## Po3Bi2 (R-3m)
PET-MAD-S 1.6+D3(BJ) (machine-learned potential) results
shear modulus (Hill average): 14.46 GPa
Young's modulus (Hill average): 38.58 GPa
elastic constant C11: 58.06 GPa
elastic constant C12: 24.00 GPa
elastic constant C13: 33.51 GPa
elastic constant C33: 50.52 GPa

## Ag2ZnSnS4 (I-42m), at 6 GPa
DFT-HSE06 results
lattice constant a: 5.330 Å
lattice constant c: 12.00 Å
density: 5.144 g/cm³
mean distance to the nearest neighbour: 2.357 Å
shortest distance from Sn to its first shell of neighbours: 2.374 Å
longest distance from Sn to its first shell of neighbours: 2.374 Å
expt.: Ag2ZnSnS4 (pirquitasite, I-4) at ambient pressure: density 4.822 g/cm³ (calculated from X-ray cell, X-ray diffraction); Ag2ZnSnS4 (pirquitasite, stannite type, I-42m) at ambient pressure: a = 5.786, c = 10.829 Å

## MnIrCoSn (F-43m)
DFT-PBEsol results
volume: 14.2 Å³/atom

## Ba3Mg4La (No. 123)
rMS-RPBEl results
calculated band gap: 0.00 eV

## Y2ScInN4 (Pmmm), on the lattice of Y2ScGaN4
EV93 results
calculated band gap: 0.95 eV

## TaPt2 (No. 227)
MACE-MPA-0 (machine-learned potential) results
remark: without LO-TO splitting
highest zone-center phonon: 243 cm-1

## Ba2FePtO6 (No. 225), +1.6% biaxial strain parallel to (110), zero out-of-plane strain
DFT-PBEsol results
magnetic moment: 0.55 μB/atom

## Ti4Pt7Ge6 (No. 229), at a pressure of 2.5 GPa
DFT-PBEsol results
volume: 15.5 Å³/atom

## Mg2Cd2ZnS5 (No. 1), P1 ordering, 60% unlike pairs
PET-OMAD-S+D3(BJ) (machine-learned potential) results
volume: 22.0 Å³/atom

## Ta2IrAl5 (C2/m)
DFT-HSE06 results
density of states within about 0.2 eV of the Fermi level: 0.403 states/eV per atom

## La4RuMn3 (Pmm2)
DFT-PBEsol results
density of states within about 0.2 eV of the Fermi level: 1.128 states/eV per atom
spin polarisation near the Fermi level: -8.98 %
largest spin moment on one atom: 2.926 μB

## USb (No. 221)
DFT-PBEsol results
volume: 24.6 Å³/atom
expt.: USb (Fm-3m): volume 29.85 Å³/atom (diffraction)

## La2NiSnO6 (No. 123)
revTPSS results
remark: doubtful: it includes the strain energy of another functional's geometry
formation energy: -2.29 eV/atom

## NbPdSi (Pnma), +1.2% biaxial strain in the (010) plane
DFT-r2SCAN results
density of states within about 0.4 eV of the Fermi level: 0.525 states/eV per atom
energy relative to the unstrained cell: 2.983 meV/atom
mean in-plane stress, positive in tension: 2.580 GPa

## SnHfMoS6 (No. 156)
rMS-RPBEl results
calculated band gap: 0.00 eV

## ZrVCu2Sn4 (No. 99)
DFT-HSE06 results
volume: 18.8 Å³/atom